Simulation summary

Q: What does HSE06 give for Cu$_{3}$Ti in Pm$\bar{3}$m (remark: doubtful)?
A: The formation energy is 0.16 eV/atom.

Q: What does PET-MAD-S 1.6 (machine-learned potential) give for Zn$_{5}$HgS$_{5}$Se in P3m1?
A: The formation energy is -0.84 eV/atom.

Q: What does G0W0+BSE give for cubic perovskite CaRbCl$_{3}$?
A: The binding energy of the lowest Q = 0 exciton is 0.844 eV, the lowest bright exciton energy is 7.478 eV and the index of refraction at 589 nm (excitons included) is 1.655.

Q: What does PET-OMat-S (machine-learned potential) give for ZnAg$_{2}$Cu$_{2}$ in I4/mmm (in the unit cell of Pd$_{2}$Ag$_{2}$Zn)?
A: The lowest zone-center optical phonon frequency (negative if imaginary) is 65.86 cm^-1.

Q: What does PET-OMAD-S (machine-learned potential) give for ScNi5 in F-43m (+0.8% biaxial strain in the (111) plane)?
A: The energy relative to the unstrained structure is 1.572 meV per atom and the half-trace of the in-plane stress tensor (compression negative) is 2.573 GPa.

Q: What does r2SCAN give for Al$_{5}$Rh$_{3}$ in P4mm (in the unit cell of Ag$_{3}$Al$_{5}$)?
A: The ⟨d$_{NN}$⟩ is 2.633 Å and the ⟨d⟩ from the Rh site to its 12 NNs is 2.746 Å.

Q: What does LDA give for PbGa$_{2}$MgN$_{4}$ in I$\bar{4}$2m?
A: The formation energy is -0.47 eV/atom.

Task: estimate the optB86b-vdW result for RhAsSe in P2$_{1}$3 (remark: doubtful: it includes the strain energy of another functional's geometry).
Answer: formation energy -0.57 eV/atom

Task: estimate the r2SCAN result for ZnLa$_{2}$BaS$_{5}$ in I4/mcm.
Answer: average volume per atom 24.4 Å^3/atom
Measurements on it find a volume of 24.20 Å³/atom (diffraction).

Task: estimate the HSE06 result for InVTa in Imma (remark: without LO-TO splitting).
Answer: highest optical phonon frequency at Γ 384 cm^-1

Q: What does r2SCAN give for TaTlKCsSe$_{4}$ in I222 (remark: doubtful)?
A: The hole effective mass (harmonic mean over directions) is 1.143 m_e.

Q: What does r²SCAN+D3(BJ) give for Mg$_{2}$GeO$_{4}$ in Imma?
A: The average volume per atom is 10.1 Å^3/atom.
Experiment gives Mg2GeO4 (Fd-3m) a volume of 10.01 Å³/atom (diffraction).

Q: What does HSE06 give for CuAg$_{3}$Cl$_{4}$ in I$\bar{4}$2m ((100) in-plane biaxial strain of +3.6%)?
A: The calculated band-gap energy is 2.12 eV.

Task: estimate the r2SCAN result for Co$_{3}$Fe$_{2}$MnSi$_{6}$ in C2/m (remark: doubtful).
Answer: electronic DOS in a window of about ±0.4 eV centered on the Fermi energy 0.299 states/eV per atom, spin polarisation in the vicinity of the Fermi level 59.66 % and maximum spin magnetic moment on a single atom 0.789 μ_B

Task: estimate the HSE06 result for Al$_{2}$SiTe in I$\bar{4}$2d.
Answer: calculated band-gap energy 1.61 eV

Q: What does LAK give for MgBaGe in P4/nmm?
A: The formation energy is -0.53 eV/atom.

Task: estimate the PBEsol result for SrNaTeI in R3m.
Answer: hole effective mass (harmonic mean over directions) 0.788 m_e, shear modulus (VRH average) 9.77 GPa, E$_{VRH}$ 25.06 GPa, stiffness matrix element C11 37.77 GPa and stiffness matrix element C12 13.55 GPa

Task: estimate the PBEsol result for PdSr$_{2}$O$_{4}$ in Cmmm (remark: doubtful).
Answer: mean electronic dielectric constant ε$_{∞}$ 4.868 and n$_{∞}$ (orientational average) 2.206

Q: What does PBEsol give for AlCu$_{2}$Rh in P4/mmm?
A: The stiffness matrix element C13 is 137.0 GPa, the stiffness matrix element C33 is 270.5 GPa, the stiffness matrix element C44 is 112.2 GPa, the Drude plasma energy ħω_p averaged over directions is 5.371 eV, the ab-plane unscreened plasma frequency is 6.082 eV and the free-carrier plasma energy in the c direction is 3.543 eV.

Q: What does HSE06 give for Al$_{3}$RuMo$_{2}$ in P6$_{3}$/mmc?
A: The calculated band-gap energy is 0.00 eV.

Q: What does PBEsol give for Al$_{2}$GaSb$_{3}$ in C222?
A: The formation energy is -0.11 eV/atom.

Task: estimate the r2SCAN result for Ta2NbVN4 in P4mm (remark: not the ground state; doubtful).
Answer: calculated band-gap energy 0.00 eV

Q: What does PBEsol give for Cd2Mg5Se7 in R3m?
A: The hole effective mass (harmonic mean over directions) is 0.477 m_e, the shear modulus (VRH average) is 15.01 GPa, the E$_{VRH}$ is 40.84 GPa, the stiffness matrix element C11 is 73.91 GPa and the stiffness matrix element C12 is 38.80 GPa.

Task: estimate the GW (G0W0 from r²SCAN) result for B2 SrTe.
Answer: calculated band-gap energy 1.56 eV
As measured, SrTe (Fm-3m) has a smallest direct gap of 3.6 eV (optical spectroscopy).